{"formula": "monoclinic NaO4Zn", "sg": "P2/m, No. 10", "case": "uniaxial [010] strain of -0.75%", "xc": "DFT (PBEsol)", "volume [Å³/atom]": 10.7}
{"formula": "trigonal MoNbS3Se", "sg": "P3m1, No. 156", "case": "uniaxial [1-100] strain of +0.5%", "xc": "PBE+D3(BJ)", "lattice constant a [Å]": 3.269, "lattice constant c [Å]": 12.07, "density [g/cm³]": 5.429, "mean distance to the nearest neighbour [Å]": 2.453, "shortest distance from Se to its first shell of neighbours [Å]": 2.534, "longest distance from Se to its first shell of neighbours [Å]": 2.538}
{"formula": "rhombohedral NiRuSi2V2", "sg": "R3m, No. 160", "xc": "DFT (PBEsol)", "formation energy [eV/atom]": -0.40}
{"formula": "alpha-quartz O2Si", "xc": "DFT (PBEsol)", "static dielectric constant": 4.6, "measured": "static permittivity 4.5 (hexagonal, at 1 MHz)"}
{"formula": "tetragonal Bi2Te", "sg": "P4/nmm, No. 129", "case": "pressure: 2 GPa", "xc": "PBE+D3(BJ)", "calculated band gap [eV]": 0.00}
{"formula": "NaCl-type GaN", "case": "uniaxial [111] strain of -0.8%", "xc": "DFT-LDA", "energy relative to the unstrained cell [meV/atom]": 0.963, "uniaxial stress, positive in tension [GPa]": -4.228}
{"formula": "tetragonal Ag2Cu2FP", "sg": "P4mm, No. 99", "xc": "DFT-LDA", "density of states within about 0.2 eV of the Fermi level [states/eV per atom]": 0.102}
{"formula": "TiMoN2", "sg": "R-3m", "xc": "PET-OMAD-S (machine-learned potential)", "lowest optical phonon at the zone centre (negative if imaginary) [cm⁻¹]": -72.66}
{"formula": "trigonal Cd3Mg3SeTe5", "sg": "P3m1, No. 156", "xc": "DFT (PBE)", "hole mass (harmonic mean over directions) [m_e]": 0.311}
{"formula": "hexagonal Co2ILa2", "sg": "P-6m2, No. 187", "xc": "DFT (PBEsol)", "formation energy [eV/atom]": -0.68}
{"formula": "tetragonal LaO8TaTi2", "sg": "I-4m2, No. 119", "xc": "MACE-MPA-0 (machine-learned potential)", "lowest optical phonon at the zone centre (negative if imaginary) [cm⁻¹]": 92.37}
{"formula": "orthorhombic N3Sc2Y", "sg": "Immm, No. 71", "case": "under uniaxial strain of +1% in the [100] direction, other dimensions fixed", "xc": "DFT (PBEsol)", "remark": "without LO-TO splitting", "highest zone-center phonon [cm-1]": 539}
{"formula": "AuSbS2", "sg": "C2/m", "xc": "PBE+D3", "calculated band gap [eV]": 0.00}
{"formula": "orthorhombic ClHHfO", "sg": "Pmm2, No. 25", "xc": "DFT (PBE)", "formation energy [eV/atom]": -1.10}
{"formula": "tetragonal Na3O4V", "sg": "I-42m, No. 121", "xc": "RPBE+U", "calculated band gap [eV]": 4.25}
{"formula": "orthorhombic FeGe2Ni", "sg": "Pmc21, No. 26", "case": "(001) biaxial strain, ε = -0.75%", "xc": "DFT (PBE)", "longest distance from Ge to its first shell of neighbours [Å]": 2.818, "strain normal to the (001) plane [%]": 0.818}
{"formula": "monoclinic ordered W0.75Mo0.25Si2", "sg": "C2/m, No. 12", "xc": "optB88-vdW", "volume [Å³/atom]": 13.8}
{"formula": "PtSe2", "case": "freestanding sheet", "xc": "SCAN", "ionization potential [eV]": 5.91}
{"formula": "orthorhombic ordered Sr0.5Ca0.5TiO3", "sg": "Cmcm, No. 63", "case": "(001) biaxial strain, ε = +2%", "xc": "DFT (PBE)", "remark": "doubtful", "electron effective mass [m_e]": 0.74}
{"formula": "NaHF2", "sg": "R-3m", "xc": "HSE06@PBE", "calculated smallest direct gap [eV]": 8.991}
{"formula": "monoclinic Cu2H2OS", "sg": "Pm, No. 6", "case": "(001) biaxial strain, ε = -1.6%", "xc": "HSEsol", "calculated smallest direct gap [eV]": 1.338}
{"formula": "tetragonal NbPSi", "sg": "P4/nmm, No. 129", "xc": "DFT (PBEsol)", "volume [Å³/atom]": 14.8}
{"formula": "alpha-OSn", "sg": "P4/nmm, No. 129", "case": "(100) biaxial strain, ε = +0.8%", "xc": "PBE+D3(BJ)", "volume [Å³/atom]": 17.6, "measured": "unstrained OSn (P4/nmm): volume 17.48 Å³/atom (diffraction)"}
{"formula": "hexagonal ordered CuTe0.5Se0.5", "sg": "P-6m2, No. 187", "xc": "revTPSS", "density of states within about 0.2 eV of the Fermi level [states/eV per atom]": 0.570, "mean Fermi velocity [10⁵ m/s]": 6.167}